DFT results

## LiLaSe2 (space group R-3m)
TASK results
calculated electronic band gap: 2.92 eV

## Ca4GeS5 (space group I4), 2 GPa
r2SCAN results
lattice constant a: 8.866 Å
unit-cell parameter c: 5.620 Å
theoretical density: 2.956 g cm⁻³
mean nearest-neighbor separation: 2.713 Å
average nearest-neighbor distance at the 6-coordinate Ca site: 2.812 Å

## cinnabar CdTe (space group P3121), +2.4% biaxial strain in the (10-10) plane
PET-MAD-S 1.6 (machine-learned potential) results
volume per atom: 32.1 Å³ per atom
measured: unstrained CdTe (F-43m): volume 34.01 Å³/atom (diffraction)

## AgBSe2 (space group C2/m)
LDA results
volume per atom: 19.4 Å³ per atom

## Ga5NP3As (space group Imm2)
PBEsol results
lowest optical-branch frequency at the BZ center (negative for an imaginary mode): 65.11 1/cm
mean κ_lat (T = 300 K): 16.53 W/m-K
mean κ_lat of the monoisotopic crystal at T = 300 K: 16.84 W/m-K

## AgAlO2 (space group P63/mmc)
PET-OMAD-S+D3(BJ) (machine-learned potential) results
volume per atom: 10.7 Å³ per atom
measured: volume 11.09 Å³/atom (diffraction)

## Sc2CH2 (space group P-3m1), biaxial ε∥ = +0.5%, (0001) plane
HSE06 results
lowest optical-branch frequency at the BZ center (negative for an imaginary mode): 215.8 1/cm

## In3Al2As5 (space group R3m), +4.5% uniaxial strain along [0001], other dimensions held
r2SCAN50 results
calculated Eg (direct): 2.856 eV
E_strain: 22.57 meV atom⁻¹
uniaxial stress (tension positive): 6.148 GPa

## LaNiZnSi (space group R3m), lattice fixed to that of LaNiZnAl
r2SCAN results
mean nearest-neighbor separation: 2.608 Å
average nearest-neighbor distance at the 6-coordinate Si site: 2.550 Å

## Ba2SrNb2O8 (space group R-3m), on the lattice of Ba2SrV2O8
DD-RSH-CAM results
calculated electronic band gap: 7.61 eV

## Fe3PbSi2 (space group P-6m2)
MACE-MPA-0 (machine-learned potential) results
enthalpy of formation: 0.10 eV per atom

## Hf2NSe (space group R3m)
MACE-MPA-0 (machine-learned potential) results
elastic constant C44: 88.57 GPa
Poisson's ratio (Voigt–Reuss–Hill average): 0.281
longitudinal wave velocity of the polycrystalline aggregate: 4.840 km s⁻¹
vt (polycrystal): 2.673 km s⁻¹
Debye temperature from elastic wave velocities: 356.2 K

## RbTaOBr4 (space group C2)
rVV10 results
enthalpy of formation: -1.85 eV per atom

## H2CdO2 (space group Cm)
optB86b-vdW results
enthalpy of formation: -1.12 eV per atom
measured: H2CdO2 (hexagonal, P-3m1): formation enthalpy -561 kJ/mol (298 K)

## Mo3WO6 (space group R3)
LDA results
remark: doubtful: it includes the strain energy of another functional's geometry
mixing energy relative to Mo2O3 and W2O3 in the R-3c structure: -5.826 meV atom⁻¹

## RbLi2F3 (space group I4/mmm)
GW (G₀W₀@HSE06) results
calculated Eg (direct): 12.12 eV

## ZnNi2AuN (space group P4/mmm), lattice fixed to that of MgNi2AuN
PBEsol results
D(E) averaged from about 0.2 eV below to about 0.2 eV above EF: 0.676 states/eV per atom
largest local magnetic moment (spin contribution): 0.000 Bohr magnetons
orientationally averaged unscreened plasma frequency: 3.439 eV
ab-plane unscreened plasma frequency: 3.297 eV
intraband plasma frequency ωp (E ∥ c): 3.705 eV
ρ0λ averaged over transport directions: 12.45 10⁻¹⁶ Ω m²

## Cs2BaMg2S4 (space group C2/m)
PET-OMAD-S (machine-learned potential) results
enthalpy of formation: -1.52 eV per atom

## Cs3RbTe2 (space group P-4m2)
HSE06 results
calculated Eg (direct): 2.570 eV

## Ba2CoAgC (space group P4/mmm)
MACE-MPA-0 (machine-learned potential) results
maximum zone-centre vibrational frequency of the computational cell: 768.2 1/cm

## Fr2NbSeI4Cl (space group I4mm)
HSE06 results
calculated electronic band gap: 1.71 eV

## Cu3AuAl4 (space group P4/mmm)
HSE06 results
calculated electronic band gap: 0.00 eV

## TiCuZnIn (space group F-43m)
r2SCAN results
theoretical density: 7.723 g cm⁻³
mean nearest-neighbor separation: 2.731 Å
lattice constant a: 6.306 Å
average nearest-neighbor distance at the 8-coordinate Cu site: 2.731 Å

## LaGaAl (space group P6_3/mmc)
optPBE-vdW results
volume per atom: 24.9 Å³ per atom